Benchmark for NaSb (P21/c)

Volume: calculated: LAK 30.86 Å³/atom; vdW-DF2 32.25 Å³/atom; r2SCANh 29.71 Å³/atom; GGA-PBEsol 29.12 Å³/atom; GGA-PBE 30.37 Å³/atom; optB88-vdW 29.76 Å³/atom; AM05 29.68 Å³/atom; r²SCAN 29.83 Å³/atom; LDA 27.64 Å³/atom; HSE 29.81 Å³/atom; PBE+D3 28.11 Å³/atom; PBE0 29.79 Å³/atom; OFR2 28.52 Å³/atom; SevenNet-l3i5 (machine-learned potential) 30.62 Å³/atom | expt.: 29.80 Å³/atom (diffraction)
Formation energy: calculated: BLYP -0.393 eV/atom; LDA -0.335 eV/atom; PBE+D3 -0.335 eV/atom; rVV10 -0.34 eV/atom; GGA-PBEsol -0.314 eV/atom; r²SCAN -0.457 eV/atom; GGA-PBE -0.333 eV/atom; HSE -0.395 eV/atom; PET-MAD-S 1.6+D3(BJ) (machine-learned potential) -0.448 eV/atom; PBE0 -0.412 eV/atom; rev-vdW-DF2 -0.338 eV/atom; HSE06+D3 -0.403 eV/atom; vdW-DF2 -0.395 eV/atom; PET-OMAD-S (machine-learned potential) -0.32 eV/atom | expt.: -15.8 kcal/mol, or -0.343 eV/atom (formation enthalpy, monoclinic, 298 K); -64 kJ/mol, or -0.33 eV/atom (formation enthalpy, 298 K, thermochemical tables); -66.11 kJ/mol, or -0.3426 eV/atom (formation enthalpy, selected value of Hultgren et al.); -62.75 kJ/mol, or -0.3252 eV/atom (formation enthalpy, 298.15 K, National Bureau of Standards selected value)
Band gap: calculated: HSE06+D3 0.98 eV; G0W0@r2SCAN, by G0W0, as the ionisation rates use it 1.10 eV; HSE 0.90 eV; G0W0 with spin-orbit coupling 1.11 eV; GGA-PBE 0.37 eV; r2SCAN, corrected for spin-orbit coupling 0.69 eV; optB88-vdW 0.34 eV; optB86b-vdW 0.41 eV; LDA 0.32 eV; r2SCANh, on the r2SCAN+rVV10 structure 1.10 eV; HLE17, on the r2SCAN+rVV10 structure 0.71 eV; PBE0 1.51 eV; G0W0@HSE06, on the r2SCAN+rVV10 structure 1.19 eV; an optimally tuned hybrid with spin-orbit coupling, on the r2SCAN+rVV10 structure 0.95 eV | expt.: 0.82 eV; 0.8 eV (monoclinic, approximate)
Density: calculated: GGA-PBEsol 4.138 g/cm³; HSE 4.03 g/cm³; GGA-PBE 3.957 g/cm³; HSEsol 4.14 g/cm³; r²SCAN 4.03 g/cm³; r2SCAN+rVV10 4.12 g/cm³ | expt.: 4.03 g/cm³ (monoclinic, calculated density)